{"formula": "HfGeSi2O8", "sg": "Imm2", "case": "biaxially strained by -2% in the (001) plane", "xc": "GLLB-SC", "calculated VBM–CBM gap [eV]": 5.23}
{"formula": "YSiGeNbS8", "sg": "I-4m2", "xc": "r2SCAN meta-GGA", "calculated VBM–CBM gap [eV]": 0.85}
{"formula": "Li2TaNbS6", "sg": "R3", "xc": "DFT (PBE)", "calculated Eg (direct) [eV]": 0.960}
{"formula": "zinc blende ZnO", "experiment": "band gap 3.27 eV (zinc blende)", "xc": "GW (G0W0 from LDA)", "calculated Eg (direct) [eV]": 1.985}
{"formula": "KRbBi2F8", "sg": "P2/m", "xc": "SevenNet-0+D3(BJ) (machine-learned potential)", "remark": "without LO-TO splitting", "maximum zone-center phonon frequency (no LO-TO splitting) [cm⁻¹]": 420}
{"formula": "CePdGa6", "sg": "P4/mmm", "experiment": "saturation moment per atom 0.1375 μB (layered tetragonal, single crystal, in a saturating field, 2 K, SQUID magnetization)", "xc": "WC", "magnetic moment [μB per atom]": 0.09}
{"formula": "NiFe", "sg": "R-3m", "case": "+1% axial strain in the [11-20] direction", "experiment": "unstrained Fe0.5Ni0.5 (alloy, Fm-3m): ordered moment 2.6 μB (for Fe, neutron diffraction and magnetometry)", "xc": "DFT (PBEsol)", "density of states within about 0.2 eV of the Fermi energy [states/eV per atom]": 0.910, "mean Fermi speed [10⁵ m/s]": 3.423, "spin polarisation in the vicinity of the Fermi level [%]": -47.43, "largest atomic spin magnetic moment [Bohr magnetons]": 2.391, "energy relative to the unstrained structure [meV atom⁻¹]": 0.596, "σ (uniaxial, tension positive) [GPa]": 1.933}
{"formula": "YSc7N8", "sg": "P2/m", "case": "biaxially strained by -4.5% in the (001) plane", "xc": "PET-OMat-S (machine-learned potential)", "energy relative to the unstrained structure [meV atom⁻¹]": 72.50, "mean in-plane stress σ∥ (positive = tensile) [GPa]": -23.18}
{"formula": "ScNbSb2Cl2", "sg": "P-6m2", "case": "with the lattice vectors of ScNbAs2Cl2", "xc": "PBE+D3(BJ)", "average distance from each atom to its closest neighbor [Å]": 2.744, "avg. NN distance at the Sb site (9 neighbors) [Å]": 3.087}
{"formula": "Ge3Si5", "sg": "P3m1", "case": "-1.5% biaxial strain in the (0001) plane", "xc": "Tersoff (force field)", "lowest ω_opt(Γ) (< 0 if imaginary) [cm⁻¹]": 82.39}
{"formula": "rock-salt SiC", "sg": "Fm-3m", "xc": "GFN1-xTB (tight binding)", "energy relative to the R3m phase [meV atom⁻¹]": 169.7}
{"formula": "lanthanum scandate (LaScO3)", "sg": "P3m1", "experiment": "LaScO3 (Pnma): volume 13.31 Å³/atom (diffraction)", "xc": "DFT (PBE)", "average volume per atom [A^3/atom]": 14.3}
{"formula": "L12 Fe3Pt", "sg": "Pm-3m", "case": "at 6 GPa", "xc": "RPBE", "calculated VBM–CBM gap [eV]": 0.00}
{"formula": "MgNi2O3", "sg": "P-3m1", "xc": "PET-OMat-S (machine-learned potential)", "incompressibility [GPa]": 173}
{"formula": "Bi2TaSbO8", "sg": "Cmmm", "xc": "MACE-MPA-0 (machine-learned potential)", "relative energy vs. Immm ordering [meV atom⁻¹]": -0.247}
{"formula": "copper(II) fluoride (CuF2)", "sg": "P4_2/mnm", "case": "biaxially strained by -1.2% in the (001) plane", "xc": "DFT (PBEsol)", "calculated VBM–CBM gap [eV]": 0.00}